First-principles data

When anduoite (ruthenium diarsenide) is calculated with MACE-MPA-0+D3(BJ) (machine-learned potential), the volume is 16.6 Å³ per atom. When it is measured, the volume is 16.61 Å³/atom (diffraction).
When ordered Ga0.75Al0.25P (P3m1) is calculated with PET-OMat-S (machine-learned potential), the volume is 20.9 Å³ per atom.
When Co1 Cu1 Nb2 Sn2 (P3m1) (uniaxial strain ε = +1.5% along [1-100]) is calculated with PET-OMat-S (machine-learned potential), the volume is 17.3 Å³ per atom.
When LaTiSi2 (Pmn21) (+0.5% biaxial strain in the (001) plane) is calculated with PET-OMAD-S (machine-learned potential), the volume is 19.2 Å³ per atom.
We ran PBE+D3(BJ) on zinc-blende InP (F-43m) and found that its volume is 25.8 Å³ per atom. Experimentally, it has a volume of 25.41 Å³/atom (diffraction).
When La1 Sm1 (Pm-3m) is calculated with GGA-PBEsol, the volume is 33.8 Å³ per atom.
When niobium monophosphide (I41md) (external pressure of 2 GPa) is calculated with GGA-PBEsol, the volume is 15.4 Å³ per atom.
When C2 Mo1 Si1 (P-4m2) is calculated with DFT-LDA, the volume is 11.4 Å³ per atom.
When 3C-carborundum (biaxially strained by -1% in the (111) plane) is calculated with r²SCAN, the volume is 10.2 Å³ per atom. Experimentally, unstrained SiC (F-43m) has a volume of 10.35 Å³/atom (diffraction).
We ran GGA-PBE on Ni3 Pd1 (P4/mmm) (uniaxial strain ε = -2.4% along [110]) and found that its volume is 12.0 Å³ per atom.
When Mn1 O1 Te1 (Imm2) is calculated with GGA-PBEsol, the volume is 18.9 Å³ per atom.
When platinum monogermanide (F-43m) is calculated with r²SCAN, the volume is 21.5 Å³ per atom. Experiment gives PtGe (Pnma) a volume of 16.14 Å³/atom (diffraction).
We ran r²SCAN on BaPbSn2O6 (P4/mmm) (-0.8% uniaxial strain along [110]) and found that its volume is 13.8 Å³ per atom.
We ran GGA-PBEsol on Sn2GeSi5 (Cm) and found that its volume is 23.6 Å³ per atom.
We ran MACE-MPA-0 (machine-learned potential) on As2 Ge1 S2 Te2 (Imm2) and found that its volume is 25.4 Å³ per atom.
We ran GGA-PBEsol on Ga2 Li2 Sr1 (I4/mmm) and found that its volume is 21.4 Å³ per atom.
We ran GGA-PBEsol on Fe2 Ni1 Pd1 (P3m1) and found that its volume is 12.1 Å³ per atom.
We ran Tersoff (force field) on SiGe (P-6m2) (+2% uniaxial strain along [11-20]) and found that its volume is 21.5 Å³ per atom.
When Ga5 In1 N6 (Cm) (biaxially strained by +2% in the (001) plane) is calculated with GFN1-xTB (tight binding), the volume is 13.9 Å³ per atom.
When strontium magnesium tetrafluoride (Cmc21) (biaxially strained by -2% in the (001) plane) is calculated with CHGNet 0.3.0 (machine-learned potential), the volume is 13.7 Å³ per atom. As measured, unstrained SrMgF4 (P21) has a volume of 13.31 Å³/atom (298 K, diffraction).
When Ge1 Pd4 Pt2 Si2 (Amm2) is calculated with SevenNet-l3i5 (machine-learned potential), the volume is 15.0 Å³ per atom.
We ran GGA-PBE on Cu1 Pb4 S4 Se4 (R3m) and found that its volume is 27.6 Å³ per atom.
We ran MACE-MPA-0 (machine-learned potential) on MoPd2NiGe2 (P-4m2) and found that its volume is 15.0 Å³ per atom.
When As1 Bi1 Pb1 Sn1 (R3m) is calculated with revPBE, the volume is 37.7 Å³ per atom.
We ran GGA-PBE on Cd2ZnSe3 (I-4m2) and found that its volume is 27.5 Å³ per atom.
When Nb1 O6 Sn1 Sr2 (P4/mmm) is calculated with GGA-PBEsol, the volume is 13.3 Å³ per atom.
We ran PET-OMat-S (machine-learned potential) on C1 Hf2 N3 Zr2 (R3m) and found that its volume is 12.1 Å³ per atom.
We ran PET-OMat-S (machine-learned potential) on Sn2SeTe (P4/mmm) and found that its volume is 30.4 Å³ per atom.
We ran DFT-LDA on Ga4 Na1 (I4/mmm) (uniaxial strain ε = -0.5% along [001]) and found that its volume is 18.7 Å³ per atom. Experiment gives unstrained Ga4 Na1 (I4/mmm) a volume of 19.96 Å³/atom (diffraction).
When Ag1 Cl6 K2 Lu1 (Fm-3m) (external pressure of 2 GPa) is calculated with PBE+D3(BJ), the volume is 26.8 Å³ per atom.
When α-tin(II) oxide is calculated with rev-vdW-DF2, the volume is 17.9 Å³ per atom. Experimentally, SnO (P4/nmm) has a volume of 18.13 Å³/atom (296 K, diffraction).
When O3-lithium nickel dioxide (biaxially strained by +2.4% in the (0001) plane) is calculated with GGA-PBE, the volume is 8.9 Å³ per atom.